First-principles data

[mBJ] trigonal ordered ZnSe0.75Te0.25 (No. 156): theoretical band gap = 1.8 eV
[PBE0@PBE] rhombohedral K4HgP2 (potassium mercury phosphide) (No. 166): theoretical smallest direct gap = 2.413 eV
[PBE+D3(BJ)] monoclinic Cd2As3I (No. 15): hole mass (harmonic mean over directions) = 0.521 m_e
[SevenNet-l3i5 (machine-learned potential)] orthorhombic Pd-Pt-Ni compound PdPt2Ni (No. 47): lowest optical phonon at the zone centre (negative if imaginary) = 75.78 cm⁻¹
[HSE06@PBE] InGaSe2 (P3m1): theoretical smallest direct gap = 1.176 eV
[DFT-PBE] trigonal Al5GaN6 (aluminum gallium nitride) (No. 157): elastic constant C13 = 93.47 GPa, elastic constant C33 = 359.9 GPa, elastic constant C44 = 106.0 GPa, Poisson's ratio (Hill average) = 0.244, Vickers hardness (empirical estimate) = 17.72 GPa, longitudinal speed of sound in a polycrystal = 9.688 km/s
[MACE-MPA-0 (machine-learned potential)] orthorhombic Ru-Cu-Al compound RuCuAl2 (No. 67), +1.2% uniaxial strain along [100]: volume = 14 Å³ per atom
[DFT-r2SCAN] hexagonal close-packed yttrium, +1.2% biaxial strain in the (0001) plane: lowest optical phonon at the zone centre (negative if imaginary) = 88.70 cm⁻¹
[DFT-PBE] rock-salt caesium fluoride (remark: without LO-TO splitting): highest zone-center phonon = 103 cm⁻¹; vs measured: CsF (Fm-3m): highest zone-centre phonon = 127 cm⁻¹ (film, far-infrared transmission)
[PBE+U] elpasolite K2LiFeF6: volume = 14 Å³ per atom
[DFT-PBEsol] trigonal Zn3S2Se (No. 156), P3m1 order with 33% unlike pairs: formation energy = -0.8 eV per atom
[DFT-PBE] rhombohedral Na2PtO6 (sodium platinum oxide) (No. 148) (remark: doubtful): electron effective mass = 0.97 electron masses
[PET-OMat-S (machine-learned potential)] triclinic Y6CoBr10 (yttrium cobalt bromide) (No. 2): volume = 33 Å³ per atom
[GW (G₀W₀@PBE)] tetragonal La2ScAlO6 (lanthanum scandium aluminum oxide) (No. 123), at 10 GPa: theoretical smallest direct gap = 4.233 eV
[DFT-PBE] FePtNi2 (P-6m2): magnetic moment = 1.1 μB per atom
[DFT-PBEsol] zirconium(IV) telluride, 2D sheet, +1.5% biaxial strain in its plane (remark: doubtful): energy relative to the unstrained cell = 2.710 meV/atom
[HSE06@PBE] trigonal elemental selenium (No. 152): theoretical smallest direct gap = 1.103 eV; vs measured: smallest direct gap = 1.95 eV (at an unstated temperature)
[DFT-r2SCAN] monoclinic VSeO4 (No. 14), spins ferromagnetic (remark: doubtful): lattice constant a = 3.970 Å, mean distance to the nearest neighbour = 1.680 Å; vs measured: VSeO4 (P21/c): a = 4.017, b = 9.788, c = 8.001 Å (on the paper's own axes)
[DFT-PBEsol] rock-salt tantalum(IV) carbide (No. 225): formation energy = -0.7 eV per atom; vs measured: formation enthalpy = -142.7 kJ/mol (cubic, 298 K)
[DFT-PBEsol] trigonal SrMn2As2 (strontium manganese arsenide) (No. 164), spins alternating (11-20) planes: density = 5.390 g/cm³, mean distance to the nearest neighbour = 2.586 Å
[DFT-PBEsol] cubic calcium hafnium oxide (remark: doubtful): hole mass (harmonic mean over directions) = 1.938 m_e
[AM05] tetragonal LiPbTiH6 (lithium lead titanium hydride) (No. 129) (remark: doubtful: it includes the strain energy of another functional's geometry): formation energy = 0.1 eV per atom
[MACE-MPA-0+D3(BJ) (machine-learned potential)] monoclinic NaHTeO4 (No. 14): volume = 14 Å³ per atom
[MACE-MPA-0 (machine-learned potential)] L11 CoPt: shear modulus (Hill average) = 106.8 GPa, Young's modulus (Hill average) = 278.5 GPa, energy relative to the P4/mmm structure = 53.78 meV/atom, Poisson's ratio (Hill average) = 0.304, longitudinal speed of sound in a polycrystal = 4.967 km/s, transverse speed of sound in a polycrystal = 2.635 km/s; vs measured: CoPt (phase not stated): Young's modulus = 196.13 GPa (tempered after quenching, partly ordered)